When SrAl2O4 (P21) is measured, the band gap is 6.5 eV. Within G0W0@r²SCAN, monoclinic SrAl$_2$O$_4$ (start: r²SCAN) is found to have a minimum over k of E$_c$(k) − E$_v$(k) in r2SCAN-based G0W0 of 7.41 eV and a minimum direct gap minus fundamental gap from G0W0 on top of r2SCAN of 0.09 eV. Within G0W0@r²SCAN, Sc$_2$TiO$_5$ in #36 (start: r²SCAN) is found to have a minimum over k of E$_c$(k) − E$_v$(k) in r2SCAN-based G0W0 of 5.57 eV and a minimum direct gap minus fundamental gap from G0W0 on top of r2SCAN of 0.04 eV. Within G0W0@r²SCAN, RuSeS in #198 (start: r²SCAN) is found to have a minimum over k of E$_c$(k) − E$_v$(k) in r2SCAN-based G0W0 of 1.31 eV and a minimum direct gap minus fundamental gap from G0W0 on top of r2SCAN of 0.31 eV. Within G0W0@r²SCAN, C$_4$O$_2$S$_4$ in #14 (start: r²SCAN) is found to have a minimum over k of E$_c$(k) − E$_v$(k) in r2SCAN-based G0W0 of 4.57 eV and a minimum direct gap minus fundamental gap from G0W0 on top of r2SCAN of 0.02 eV. ScIn$_3$Se$_6$ in #146 (start: r²SCAN) was studied in G0W0@r²SCAN, where its minimum over k of E$_c$(k) − E$_v$(k) in r2SCAN-based G0W0 equals 1.41 eV and its minimum direct gap minus fundamental gap from G0W0 on top of r2SCAN equals 0.12 eV. Within G0W0@r²SCAN, SrCa(O$_2$)$_2$ in #5 (start: r²SCAN) is found to have a minimum over k of E$_c$(k) − E$_v$(k) in r2SCAN-based G0W0 of 6.82 eV and a minimum direct gap minus fundamental gap from G0W0 on top of r2SCAN of 0.53 eV. Within G0W0@r²SCAN, Sr$_2$Al$_6$O$_{11}$ in #58 (start: r²SCAN) is found to have a minimum over k of E$_c$(k) − E$_v$(k) in r2SCAN-based G0W0 of 7.33 eV and a minimum direct gap minus fundamental gap from G0W0 on top of r2SCAN of 0.00 eV. Mg$_2$CdZn$_2$Te$_5$ in #119 (start: r²SCAN) was studied in G0W0@r²SCAN, where its minimum over k of E$_c$(k) − E$_v$(k) in r2SCAN-based G0W0 equals 2.70 eV and its minimum direct gap minus fundamental gap from G0W0 on top of r2SCAN equals 0.00 eV. CdCN$_2$ in #166 (start: r²SCAN) was studied in G0W0@r²SCAN, where its minimum over k of E$_c$(k) − E$_v$(k) in r2SCAN-based G0W0 equals 4.22 eV and its minimum direct gap minus fundamental gap from G0W0 on top of r2SCAN equals 0.00 eV. hafnon (HfSiO$_4$) (start: r²SCAN) was studied in G0W0@r²SCAN, where its minimum over k of E$_c$(k) − E$_v$(k) in r2SCAN-based G0W0 equals 8.58 eV and its minimum direct gap minus fundamental gap from G0W0 on top of r2SCAN equals 0.36 eV. As measured, Bi4Si3O12 (I-43d) has an optical gap of 4.35 eV (single crystal, transmission cut-off wavelength). Bi4Si3O12 in I-43d (start: r²SCAN) was studied in G0W0@r²SCAN, where its minimum over k of E$_c$(k) − E$_v$(k) in r2SCAN-based G0W0 equals 6.23 eV and its minimum direct gap minus fundamental gap from G0W0 on top of r2SCAN equals 0.08 eV.